Calculations on LiPtGa2 in Fm-3m with PBE yield a volume per atom of 14.8 Å³/atom. As measured, it has a volume of 13.87 Å³/atom (diffraction).

Calculations on 3R-CuRhO2 with SevenNet-0 (machine-learned potential) yield a volume per atom of 12.2 Å³/atom. Experimentally, it has a volume of 11.71 Å³/atom (diffraction).

With SevenNet-l3i5 (machine-learned potential), we obtain for Fe2AlB2 MAB phase (+0.5% biaxial strain in the (100) plane) a volume per atom of 9.3 Å³/atom. Measurements on unstrained Fe2AlB2 (Cmmm) find a volume of 9.28 Å³/atom (diffraction).

Calculations on perovskite RbMnF3 in Pm-3m (-2% biaxial strain in the (001) plane) with AM05 yield a volume per atom of 14.8 Å³/atom.

With r²SCAN, we obtain for trigonal lead germanide PbGe in No. 164 a volume per atom of 31.9 Å³/atom.

With PBE+U, we obtain for orthorhombic lanthanum iron tin oxide La3FeSnO8 in No. 63 a volume per atom of 15.4 Å³/atom.

Calculations on tetragonal In2TeS in No. 123 with MACE-MPA-0 (machine-learned potential) yield a volume per atom of 24.7 Å³/atom.

With PBE, we obtain for tetragonal ZrTiO4 (zirconium titanate) in No. 119 a volume per atom of 13.2 Å³/atom.

Calculations on orthorhombic CsCdF2I in No. 47 (-0.5% biaxial strain in the (001) plane) with PBE+D3(BJ) yield a volume per atom of 27.2 Å³/atom.

Calculations on orthorhombic magnesium zinc selenide Mg5Zn2Se7 in No. 71 with PBEsol yield a volume per atom of 19.7 Å³/atom.

With PET-OMat-S+D3(BJ) (machine-learned potential), we obtain for Cd3ZnSe2Te2 in Cm a volume per atom of 29.9 Å³/atom.

With r2SCAN+D4, we obtain for wurtzite AlSb in P63mc (-0.5% biaxial strain in the (11-20) plane) a volume per atom of 29.0 Å³/atom. Experiment gives unstrained AlSb (F-43m) a volume of 28.86 Å³/atom (diffraction).

Calculations on tetragonal Zn2SSe in No. 115 (+1% biaxial strain in the (001) plane) with PET-OMat-S (machine-learned potential) yield a volume per atom of 22.1 Å³/atom.

With MEAM (force field), we obtain for V3Co in Pm-3n (+1.6% biaxial strain in the (001) plane) a volume per atom of 13.1 Å³/atom.

Calculations on Sc3CdC in Pm-3m with PBEsol yield a volume per atom of 18.3 Å³/atom.

With PBE, we obtain for trigonal Ga2NAs in No. 156 a volume per atom of 17.4 Å³/atom.

Calculations on hexagonal La-Ag-Zn compound LaAgZn in No. 187 with revPBE+D3(BJ) yield a volume per atom of 22.1 Å³/atom.

With PBEsol, we obtain for parascandolaite (potassium magnesium trifluoride) a volume per atom of 12.8 Å³/atom. In experiments on KMgF3 (Pm-3m), the volume is 12.70 Å³/atom (diffraction).

With PBE, we obtain for tetragonal Pd2BC2 in No. 139 a volume per atom of 11.6 Å³/atom.

With PBEsol, we obtain for WS3 in P4/nmm a volume per atom of 29.1 Å³/atom.

Calculations on tetragonal copper thallium sulfide Cu2TlS2 in No. 139 with revPBE yield a volume per atom of 21.0 Å³/atom. In experiments on Cu2TlS2 (I4/mmm), the volume is 19.09 Å³/atom (diffraction).

With PET-OMat-S (machine-learned potential), we obtain for monoclinic scandium indium aluminum nitride Sc3InAlN5 in No. 15 a volume per atom of 11.2 Å³/atom.

Calculations on NbSiC2 in P63mc (at 4 GPa) with rVV10 yield a volume per atom of 12.4 Å³/atom.

With PET-MAD-S 1.6 (machine-learned potential), we obtain for trigonal calcium cadmium phosphide CaCd2P2 in No. 164 a volume per atom of 22.4 Å³/atom. When it is measured, the volume is 22.28 Å³/atom (diffraction).